DFT results

- Sr2F3Cl (R3m), (11-20) surface, 4.2 Å film: PET-MAD-S 1.6 (machine-learned potential) surface energy 0.50 J/m2
- NiAs-type TiS, (10-10) facet, 11.3 Å film: DFT (r2SCAN) surface energy 1.14 J/m2
- ceria (CeO2) (Fm-3m), (111) surface, 6.2 Å film: DFT (PBEsol) ionization energy 6.26 eV; vs experimental value: CeO2 (Fm-3m): ionisation energy 7.55 eV (film, (111) face, photoelectron spectroscopy)
- ScZnInO4 (R3m, #160), (11-20) facet, 3.4 Å film: DFT (PBE) electron affinity 3.71 eV
- zinc blende AlAs, Si atom occupying an As lattice site (Si_As), 1 in 27: DFT (r2SCAN) substitution energy 2.56 eV
- Al3PAs2 (I-4m2, #119), Sn atom occupying an Al lattice site (Sn_Al) (next to 4 As), 1 in 15: DFT (PBE) substitution energy 1.88 eV
- SnSi2C3 (Cm, #8), P atom occupying a Si lattice site (P_Si) (site 1 of 4), 1 in 8: DFT (PBE) theoretical widest gap near the Fermi level 0.807 eV, theoretical gap between filled and empty levels 0.000 eV
- zinc blende CuBr, (110) facet, 4.0 Å film: DFT-LDA electron affinity 2.83 eV
- In2S3 (R-3c), (0001) surface, 5.8 Å film: PW91 (remark: doubtful: it includes the strain energy of another functional's geometry) surface energy 0.25 J/m2
- Sn9Si7 (Cm): PET-OMat-S+D3(BJ) (machine-learned potential) shear modulus (Hill average) 31.32 GPa, Young's modulus (Hill average) 78.34 GPa, Poisson's ratio (Hill average) 0.251, Vickers hardness (empirical estimate) 4.729 GPa
- MgHg2 (I4/mmm, #139), (100) facet, 5.9 Å film: MACE-MPA-0 (machine-learned potential) surface energy 0.46 J/m2
- Ge3H, nanosheet, with F for the outermost H: PBE+D3(BJ) electron affinity 6.99 eV